| compound | space group | system | method | V/N [Å³ per atom] | experiment |
|---|---|---|---|---|---|
| Sc2GaN3 | C2/m | - | GGA-PBEsol | 11 | - |
| LaCuOSe | P4/nmm | +3% biaxial strain in the (001) plane | PET-MAD-S 1.6 (machine-learned potential) | 18 | unstrained LaCuOSe (P4/nmm): volume = 18.19 Å³/atom (diffraction) |